formula & symmetry & system & experiment & functional & remark & result \\
\hline
Sr2HfTaO6 & C2/m & - & - & DFT-LDA & - & electronic DOS in a window of about ±0.2 eV centered on the Fermi energy 0.197 states/eV per atom \\
ZrRu3C & Pm-3m & pressurized to 4 GPa & - & r²SCAN & - & V/N 13.3 Å3/atom \\
Ge2Si & I-4m2 & -2% (110) biaxial strain & - & GLLB-SC & - & hole eff. mass (directional harmonic avg.) 0.137 m0 \\
SbBN2 & P-6m2 & constrained to the AlBN2 lattice & - & DFT-LDA & doubtful & avg. Fermi velocity v_F 4.173 10⁵ m/s \\
Sn2CGe & P3m1 & +2% uniaxial strain along [0001] & - & GGA-PBEsol & - & electronic DOS in a window of about ±0.2 eV centered on the Fermi energy 0.280 states/eV per atom; avg. Fermi velocity v_F 4.106 10⁵ m/s \\
ordered CdS0.5Se0.5 & P-6m2 & +2.4% (0001) biaxial strain & - & GGA-PBEsol & doubtful: the gap is so narrow that the bands may be crossed or inverted & computed energy gap 0.06 eV \\
Mo3ReS5Se3 & P3m1 & -1.2% uniaxial strain along [11-20] & - & r2SCAN+D3(BJ) & - & V/N 18.5 Å3/atom \\
rock-salt yttrium monobismuthide & - & - & - & RPBE & without LO-TO splitting & highest-frequency Γ mode without LO–TO splitting 132 1/cm \\
B3 lithium chloride & - & - & LiCl (Fm-3m): band gap 9.4 eV & GW (G0W0@LDA) & - & computed smallest direct gap 8.821 eV \\
MnNiBr4 & P4/nbm & - & - & vdW-DF2 & - & V/N 26.1 Å3/atom \\
scandium orthoaluminate & R3c & - & - & GGA-PBEsol & - & static ε_r 15.4 \\
zinc-blende gallium monoarsenide & F-43m & +1.6% [110] uniaxial strain & - & bond-order (force field) & - & lowest ω_opt(Γ) (< 0 if imaginary) 302.0 1/cm \\
GeSSe & P3m1 & constrained to the SnSSe lattice & - & PBE+D3(BJ) & - & mean nearest-neighbor separation 2.571 Å; mean bond length between the Ge site and its 6 nearest neighbours 2.575 Å \\
half-Heusler ScNiBi & F-43m & - & - & HSE & - & computed energy gap 0.28 eV \\
CuSnO2 & - & nanosheet, strained +1.5% along both in-plane axes & - & PET-OMAD-S (machine-learned potential) & - & lowest ω_opt(Γ) (< 0 if imaginary) 152.4 1/cm \\
HfNb3O8 & Immm & - & - & MACE-MPA-0 (machine-learned potential) & - & heat of formation -2.83 eV/atom \\
CuAlCl2Br2 & Cm & - & - & DFT-LDA & without LO-TO splitting & highest-frequency Γ mode without LO–TO splitting 373 1/cm \\
Ga2NI & P3m1 & - & - & PET-MAD-S 1.6 (machine-learned potential) & doubtful: it includes the strain energy of another functional's geometry & heat of formation 0.06 eV/atom \\
Li2O & Fm-3m & - & - & PBE+D3(BJ) & - & lowest ω_opt(Γ) (< 0 if imaginary) 479.4 1/cm \\
Cs2SbCl6 & I41/amd & - & - & MACE-MPA-0 (machine-learned potential) & - & V/N 36.6 Å3/atom \\
Al2CS & R3m & -3% (0001) biaxial strain & - & GGA-PBE & - & static ε_r 11.1 \\
SnZnO2 & R-3m & - & - & rev-vdW-DF2 & - & heat of formation -1.28 eV/atom \\
Ni3Pd & Fm-3m & - & - & GGA-PBE & - & V/N 12.2 Å3/atom \\
GaAlAs2 & P-4m2 & -4.5% biaxial strain in the (001) plane, other dimensions held & - & r2SCAN+D3(BJ) & - & computed energy gap 1.39 eV \\